Calculated properties

Within r2SCAN+D3(BJ), NbS2Cl2 (space group C2/m) is found to have a crystallographic density D_x of 3.501 g/cm3, an average distance from each atom to its closest neighbor of 2.327 Å, a unit cell dimension a of 6.256 Å, a lattice constant b of 11.10 Å, a c-axis lattice parameter of 6.664 Å and an angle β between the conventional lattice vectors a and c of 110.9 °. Experimentally, NbS2Cl2 (C2/m) has a density of 3.45 g/cm³ (monoclinic, X-ray density) and a = 6.278, b = 11.091, c = 6.693 Å (crystal structure determination, on the paper's own axes).
Within HSE06, monoclinic wolframite-type CuWO4 ((010) plane strained biaxially by +1%) (remark: not the ground state; doubtful: two programs disagree under PBEsol) is found to have an out-of-plane strain ε_⊥ for the (010) orientation of -0.771 %.
Within PBEsol, YGa (space group Cmcm) (remark: without LO-TO splitting) is found to have an ω_max(Γ) of 204 cm-1.
MnCu2SiS4 (space group Pmn21) was studied in PBEsol, where its volume equals 18 Å³ per atom.
Within r²SCAN, BaCaBiTaO6 (space group Cm) is found to have a m_h* (harmonic average over directions) of 0.617 m0.
Within SevenNet-0 (machine-learned potential), ScTi2PdN (space group I4/mcm) is found to have a frequency of the lowest Γ-point optical mode (negative values denote imaginary frequencies) of 39.79 cm-1.
rock-salt CrC was studied in r2SCAN+SOC, where its density of states within about 0.2 eV of the Fermi energy equals 0.473 states/eV per atom, its largest local spin magnetic moment μ_spin equals 2.180 μB and its highest atom-resolved orbital moment m_L in absolute value equals 0.022 μB.
Zn2SeTe (space group I-42d) was studied in r2SCAN+D4 (remark: doubtful: it includes the strain energy of another functional's geometry), where its enthalpy of formation equals -0.7 eV/atom.
Within BEEF-vdW, YWO4 (space group Cmmm) ((001) plane strained biaxially by -3%) is found to have a volume of 13 Å³ per atom.
LaInOTe2 (space group Aem2) was studied in HSE06, where its electron effective mass m* equals 1.53 m0.
Tl3TeI (space group C2/m) was studied in rVV10, where its m_h* (harmonic average over directions) equals 0.634 m0, its G_VRH equals 5.55 GPa, its modulus of elasticity (Hill average) equals 15.27 GPa, its Poisson's ratio (Voigt–Reuss–Hill average) equals 0.376 and its longitudinal sound velocity v_l (polycrystalline) equals 1.942 km/s.
KAlSeTe (space group I212121) (under uniaxial strain of +3.6% in the [010] direction, other dimensions fixed) was studied in LDA, where its calculated minimum direct band gap equals 2.221 eV.
Within PBEsol, NbMo4Pt2Ru (space group P-4m2) is found to have a second-order elastic constant C33 of 484.3 GPa, a second-order elastic constant C44 of 57.09 GPa, a Poisson's ratio (Voigt–Reuss–Hill average) of 0.349, a longitudinal sound velocity v_l (polycrystalline) of 5.379 km/s, a S-wave velocity of the polycrystalline material of 2.592 km/s and a Debye temperature from elastic constants of 349.6 K.
Within PBEsol, Zr2Pt (space group Immm) is found to have a volume of 19 Å³ per atom.
Lu2PtO2 (space group I4/mmm) was studied in HSE06 (remark: doubtful: it includes the strain energy of another functional's geometry), where its enthalpy of formation equals -2.7 eV/atom.
Li2YBiTe4 (space group P2/m) was studied in r²SCAN, where its frequency of the lowest Γ-point optical mode (negative values denote imaginary frequencies) equals 34.24 cm-1, its average ε_∞ equals 10.05 and its directionally averaged long-wavelength refractive index equals 3.170.
Zr2Ta2CoIrSi4 (space group C222) was studied in PBEsol, where its bulk elastic modulus equals 183 GPa.
CsPb2F5 (space group I4/mmm) (-1.6% uniaxial strain along [100]) was studied in PBEsol, where its E(ε) − E(0) equals 1.160 meV/atom and its uniaxial stress (+ tensile, − compressive) equals -1.193 GPa.
Within HSE06, MgMo2O4 (space group Fd-3m) (at 6 gigapascals) (remark: without LO-TO splitting) is found to have an ω_max(Γ) of 797 cm-1.
LaTaGe (space group P4/nmm) was studied in HSE06, where its enthalpy of formation equals -0.6 eV/atom.
Within r²SCAN, L10 NiPd (space group P4/mmm) is found to have a crystallographic density D_x of 10.62 g/cm3, an average distance from each atom to its closest neighbor of 2.607 Å, a unit cell dimension a of 2.692 Å, a c-axis lattice parameter of 3.561 Å and an average distance from the Pd site to its 12 nearest neighbors of 2.635 Å.
Within SevenNet-0+D3(BJ) (machine-learned potential), Mg2Si (space group Fm-3m) (+2% biaxial strain in the (110) plane) is found to have an E(ε) − E(0) of 4.956 meV/atom and an average in-plane stress (tensile positive) of 1.848 GPa.
Within r2SCAN+rVV10, Y2NiZnSi2 (space group Pmm2) (at 10 gigapascals) is found to have a volume of 17 Å³ per atom.
HfAsBi (space group P4/nmm) was studied in optB88-vdW (remark: doubtful), where its density of states within about 0.4 eV of the Fermi energy equals 0.237 states/eV per atom.